{"compound": "Sb2O5", "space_group": "P21/c, monoclinic", "system": "under biaxial strain of +1.6% in the (100) plane, other dimensions fixed", "method": "PBEsol", "elastic strain energy [meV/atom]": 6.373, "mean in-plane normal stress in the tension-positive convention [GPa]": 5.320}
{"compound": "Cu2InAlO4", "space_group": "P-3m1, trigonal", "system": "uniaxially strained by -1.5% along [0001]", "method": "PBE", "elastic strain energy [meV/atom]": 2.937, "tension-positive uniaxial stress [GPa]": -5.050}
{"compound": "NbSe2", "system": "sheet", "method": "PBE", "remark": "without LO-TO splitting", "highest phonon wavenumber at q = 0 (without LO–TO splitting) [cm^-1]": 285}
{"compound": "Cs2CdSe2O6", "space_group": "R-3m, rhombohedral", "method": "PET-MAD-S 1.6 (machine-learned potential)", "cell volume per atom [Å^3/atom]": 18.7, "expt.": "volume = 18.52 Å³/atom (298 K, diffraction)"}
{"compound": "La2Ni8AlGa", "space_group": "P-6m2, hexagonal", "method": "r2SCAN", "remark": "doubtful: the average over energy may be far from the value at the Fermi level itself, and can even change the other way", "density of electronic states g(E) within roughly 0.4 eV on either side of the Fermi level [states/eV per atom]": 0.663}
{"compound": "BaPbSn2O6", "space_group": "Pmm2, orthorhombic", "system": "biaxial ε∥ = +1%, (100) plane", "method": "PBE", "elastic strain energy [meV/atom]": 1.985, "mean in-plane normal stress in the tension-positive convention [GPa]": 2.375}
{"compound": "BeAl", "space_group": "P-6m2, hexagonal", "system": "at 4 GPa", "method": "LDA", "cell volume per atom [Å^3/atom]": 11.9}
{"compound": "wurtzite AlSb", "space_group": "P63mc, hexagonal", "system": "biaxial ε∥ = -3%, (0001) plane", "method": "PBE", "electron effective mass [m0]": 0.28, "expt.": "unstrained AlSb (F-43m): electron mass = 0.3 m_e (mean value)"}
{"compound": "Hg2SSe", "space_group": "P3m1, trigonal", "system": "under biaxial strain of +2.4% in the (0001) plane, other dimensions fixed", "method": "MACE-MPA-0 (machine-learned potential)", "remark": "without LO-TO splitting", "highest phonon wavenumber at q = 0 (without LO–TO splitting) [cm^-1]": 209}
{"compound": "TaMo", "space_group": "Pm-3m", "system": "+0.5% biaxial strain in the (111) plane", "method": "vdW-DF-cx", "density of electronic states g(E) within roughly 0.2 eV on either side of the Fermi level [states/eV per atom]": 0.584, "avg. Fermi velocity vF [10⁵ m/s]": 8.079, "elastic strain energy [meV/atom]": 0.931, "mean in-plane normal stress in the tension-positive convention [GPa]": 1.565}
{"compound": "PtPdSe4", "space_group": "P21/c", "system": "-1% uniaxial strain along [001]", "method": "HSEsol", "theoretical lowest direct bandgap [eV]": 1.352}
{"compound": "VSnSe4", "space_group": "P-3m1, trigonal", "system": "biaxial ε∥ = +0.75%, (0001) plane", "method": "PBE+D3(BJ)", "net magnetic moment μ [μB per atom]": 0.19}
{"compound": "In4GaAlN6", "space_group": "P3m1", "method": "PET-MAD-S 1.6 (machine-learned potential)", "remark": "without LO-TO splitting", "highest phonon wavenumber at q = 0 (without LO–TO splitting) [cm^-1]": 775}
{"compound": "delta3-MoN", "system": "at 10 GPa, starting from the P63mc structure", "method": "PW91", "density of electronic states g(E) within roughly 0.4 eV on either side of the Fermi level [states/eV per atom]": 0.408}
{"compound": "In2GaN3", "space_group": "P-3m1, trigonal", "system": "biaxial ε∥ = +2.25%, (10-10) plane", "method": "PW91", "lowest zone-center optical phonon frequency (negative if imaginary) [cm^-1]": -175.3}
{"compound": "InSb", "system": "same cell size and shape as GaSb", "method": "SCAN", "theoretical Eg [eV]": 0.67, "expt.": "unstrained InSb (zincblende, F-43m): band gap = 0.18 eV (298 K)"}